First-principles data

bcc In(001), t_film = 17.1 Å; PBE; work function 3.6 eV [observed: In (I4/mmm): work function 4.12 eV]
B₂CoNi(100) (space group Pmn2₁), t_film = 5.9 Å; PET-OMat-S (machine-learned potential); surface energy 2.7 J/m2
AlTh₂(101) (space group I4/mcm), t_film = 6.7 Å; PBEsol; surface energy 1.4 J/m2
Sb₂SnTe₄ (space group R3̄m), neutral Te on the Sb site, supercell of 28 atoms; r2SCAN+rVV10; mean outward shift of the defect site's first shell of neighbours 0.038 Å; largest shift of a host atom 0.068 Å
CSeZr₂ (space group R3̄m), Pb on the Zr site, 1 of 14 replaced; AM05; density of states within about 0.4 eV of the Fermi level 0.298 states/eV per atom
lautite (AsCuS), (100) face, t_film = 5.6 Å; LDA; ionization potential 4.7 eV
Ge₃Si₂Sn (space group P3m1), neutral Si on the Ge site (next to 4 Ge), 24-atom cell, μ_i = μ_i(pure element); PBEsol (remark: doubtful); formation energy 0.1 eV
CrGeTe₃ (space group R3̄), 2D sheet, 2 layers thick; r2SCAN+rVV10; electron affinity 4.6 eV
monoclinic Ba₂BiO₆Ta(010), t_film = 9.1 Å; PBE; surface energy 0.8 J/m2
C₂VZr (space group R3̄m); PBE; computed band gap 0.0 eV
Ni₂Pd(101) (space group I4/mmm), t_film = 7.7 Å; MEAM (force field); surface energy 1.8 J/m2
Al₅As₃GaP₃ (space group P3m1); GFN1-xTB (tight binding); bulk modulus 67 GPa